According to PBEsol+D3(BJ)+U, InGa₃O₆ in R3 has a calculated bandgap energy of 1.79 eV. Experiment gives In0.5Ga1.5O3 (alloy, monoclinic beta-Ga2O3 type (dominant), C2/m) a band gap of 4.55 eV (film).
At the SevenNet-l3i5 (machine-learned potential) level, Ta₃NbRu₄ in I4/mmm shows a formation energy from the elements of -0.28 eV/atom.
According to revTPSS, Ru (at a pressure of 8 GPa) has a calculated bandgap energy of 0.00 eV. Experimentally, Ru (P63/mmc) at ambient pressure has a band gap of 0 eV (a metal, no gap).
According to PBE+D3(BJ), WS₂ in P6₃/mmc (+1.5% uniaxial strain parallel to [1-100]) (remark: without LO-TO splitting) has a maximum zone-center phonon frequency (no LO-TO splitting) of 436 cm-1. In experiments on unstrained WS2 (P63/mmc), the highest zone-centre phonon is 438.3 cm⁻¹ (powder, 300 K, infrared reflectance).
According to PBE, MnSiO4 in Cmmm (-0.5% biaxial strain in the (001) plane) has a largest Mn–ligand distance in the first coordination shell of 1.928 Å and an out-of-plane strain ε_⊥ for the (001) orientation of 0.304 %.
At the LDA level, TaVCo4 in F-43m shows a magnetic moment per atom of 0.00 μ_B/atom.
According to PET-OMat-S (machine-learned potential), VTaO4 in Cmc21 (remark: without LO-TO splitting) has a maximum zone-center phonon frequency (no LO-TO splitting) of 959 cm-1.
According to r2SCAN, GaAl₃N₄ in P3m1 (-0.8% uniaxial strain parallel to [0001]) has a cell volume per atom of 10.6 A^3/atom.
According to PBEsol, TiTaNi₂Al₄ in Pmm2 (under +2.25% shear between [001] and [010]) has a calculated bandgap energy of 0.00 eV.
At the PBEsol level, PbFI in P4/nmm shows a static dielectric constant of 36.1.
According to SCAN, V₃Mn₃Sn₂ in Pm (remark: doubtful) has a density of states N(E) averaged over approximately E_F ± 0.2 eV of 0.697 states/eV per atom, a spin polarisation in the vicinity of the Fermi level of 5.14 % and a maximum spin magnetic moment on a single atom of 2.914 Bohr magnetons.
According to PBEsol, Ag3CuCo2Sn2 in Amm2 has a cell volume per atom of 15.6 A^3/atom.
According to PET-MAD-S 1.6 (machine-learned potential), zinc-blende GaBi in F-43m (-3% biaxial strain in the (110) plane) (remark: without LO-TO splitting) has a maximum zone-center phonon frequency (no LO-TO splitting) of 202 cm-1.
According to PBE, hexagonal MnPtGa (ferromagnetic (0001) planes stacked antiferromagnetically) has a density of states N(E) averaged over approximately E_F ± 0.4 eV of 0.537 states/eV per atom, a maximum spin magnetic moment on a single atom of 3.528 Bohr magnetons and an energy relative to the FM-initialized state of -25.77 meV per Mn atom.
According to PBE, Pd2NiSi6 in Immm has a formation energy from the elements of -0.24 eV/atom.
At the PBE+D3 level, MgZnO₂ in R-3m (+2.4% uniaxial strain parallel to [0001]) shows a conduction-band effective mass of 0.26 m_0.